{"compound": "orthorhombic SnMgO2", "space_group": "#40", "method": "PBE", "mass per unit volume [g/cm^3]": 4.595, "mean nearest-neighbour (NN) spacing [Å]": 2.034, "lattice parameter a [Å]": 7.027, "unit-cell edge length b [Å]": 7.365, "c-axis length [Å]": 9.777, "mean bond length between the Sn site and its 4 nearest neighbours [Å]": 2.286}
{"compound": "orthorhombic VTaO4", "space_group": "#65", "method": "PBE", "mass per unit volume [g/cm^3]": 7.256, "mean nearest-neighbour (NN) spacing [Å]": 2.003, "lattice parameter a [Å]": 6.617, "unit-cell edge length b [Å]": 6.742, "c-axis length [Å]": 3.035, "mean bond length between the Ta site and its 6 nearest neighbours [Å]": 2.006}
{"compound": "ε-SnCu3", "space_group": "#59", "experimental value": "density 8.9 g/cm³ (orthorhombic Cu3Ti type), a = 4.32, b = 5.49, c = 4.74 Å (diffraction, on the paper's own axes)", "method": "PBEsol", "mass per unit volume [g/cm^3]": 9.270, "mean nearest-neighbour (NN) spacing [Å]": 2.599, "lattice parameter a [Å]": 4.266, "unit-cell edge length b [Å]": 5.396, "c-axis length [Å]": 4.814, "mean bond length between the Cu site and its 12 nearest neighbours [Å]": 2.691}
{"compound": "TiCo6Ge6", "space_group": "P6/mmm", "method": "PBEsol", "mass per unit volume [g/cm^3]": 8.532, "mean nearest-neighbour (NN) spacing [Å]": 2.420, "lattice parameter a [Å]": 4.963, "c-axis length [Å]": 7.639, "mean bond length between the Ti site and its 20 nearest neighbours [Å]": 2.990}
{"compound": "orthorhombic CrTi2Cs3F12", "space_group": "#38", "method": "PBEsol", "mass per unit volume [g/cm^3]": 4.042, "mean nearest-neighbour (NN) spacing [Å]": 2.113, "lattice parameter a [Å]": 3.969, "unit-cell edge length b [Å]": 16.63, "c-axis length [Å]": 9.639, "mean bond length between the Ti site and its 6 nearest neighbours [Å]": 1.948}
{"compound": "tetragonal TiSnPb2O6", "space_group": "#99", "method": "PBE", "mass per unit volume [g/cm^3]": 8.167, "mean nearest-neighbour (NN) spacing [Å]": 2.064, "lattice parameter a [Å]": 5.664, "c-axis length [Å]": 4.290, "min. NN distance for Pb [Å]": 2.547}
{"compound": "cubic CaTiO3", "space_group": "Pm-3m", "experimental value": "a = 3.81 Å (E2_1 (perovskite type)); CaTiO3 (perovskite, Pnma): density 4 g/cm³ (specific gravity)", "method": "PBE", "mass per unit volume [g/cm^3]": 3.848, "mean nearest-neighbour (NN) spacing [Å]": 2.104, "lattice parameter a [Å]": 3.886, "mean bond length between the Ca site and its 12 nearest neighbours [Å]": 2.748}
{"compound": "tetragonal Sc2YLaO6", "space_group": "#123", "method": "PBE", "mass per unit volume [g/cm^3]": 5.206, "mean nearest-neighbour (NN) spacing [Å]": 2.186, "lattice parameter a [Å]": 5.716, "c-axis length [Å]": 4.039, "mean bond length between the Sc site and its 6 nearest neighbours [Å]": 2.020}
{"compound": "triclinic PbHfSi2N4O2", "space_group": "#1", "method": "PBE", "mass per unit volume [g/cm^3]": 5.935, "mean nearest-neighbour (NN) spacing [Å]": 1.793, "lattice parameter a [Å]": 5.431, "unit-cell edge length b [Å]": 5.598, "c-axis length [Å]": 5.647, "mean bond length between the Pb site and its 4 nearest neighbours [Å]": 2.158}
{"compound": "tetragonal AgKCsSbCl6", "space_group": "#131", "method": "PBEsol", "mass per unit volume [g/cm^3]": 3.491, "mean nearest-neighbour (NN) spacing [Å]": 2.832, "lattice parameter a [Å]": 7.468, "c-axis length [Å]": 10.48, "mean bond length between the Sb site and its 6 nearest neighbours [Å]": 2.609}
{"compound": "HgZnS2", "space_group": "P63mc", "system": "P3m1 order with 50% unlike pairs", "method": "PBEsol", "mass per unit volume [g/cm^3]": 6.174, "mean nearest-neighbour (NN) spacing [Å]": 2.376}
{"compound": "monoclinic W6C5", "space_group": "#12", "method": "r2SCAN", "mass per unit volume [g/cm^3]": 15.99, "mean nearest-neighbour (NN) spacing [Å]": 2.149, "lattice parameter a [Å]": 5.292, "unit-cell edge length b [Å]": 9.180, "c-axis length [Å]": 5.271, "conventional-cell β [deg]": 109.4}
{"compound": "W4Ag", "space_group": "I4/m", "method": "PBE", "mass per unit volume [g/cm^3]": 17.00, "mean nearest-neighbour (NN) spacing [Å]": 2.746, "lattice parameter a [Å]": 7.170, "c-axis length [Å]": 3.205, "mean bond length between the Ag site and its 8 nearest neighbours [Å]": 2.854}
{"compound": "cubic PdPtSi", "space_group": "#215", "method": "PBE", "mass per unit volume [g/cm^3]": 11.60, "mean nearest-neighbour (NN) spacing [Å]": 2.480, "lattice parameter a [Å]": 5.736}
{"compound": "cubic W2CoTa", "space_group": "#216", "system": "biaxial ε_∥ = +2%, (001) plane", "method": "PBEsol", "remark": "not the ground state", "mass per unit volume [g/cm^3]": 16.57, "mean nearest-neighbour (NN) spacing [Å]": 2.705, "smallest first-neighbour distance of tungsten [Å]": 2.705, "longest W–X distance (X = first-shell neighbor) [Å]": 2.705, "strain perpendicular to the (001) plane [%]": -2.142}
{"compound": "tetragonal Sn8CoY2", "space_group": "#123", "method": "PBE", "mass per unit volume [g/cm^3]": 7.262, "mean nearest-neighbour (NN) spacing [Å]": 3.051, "lattice parameter a [Å]": 4.654, "c-axis length [Å]": 12.53, "mean first-shell distance ⟨R⟩ for the Sn site [Å]": 3.225}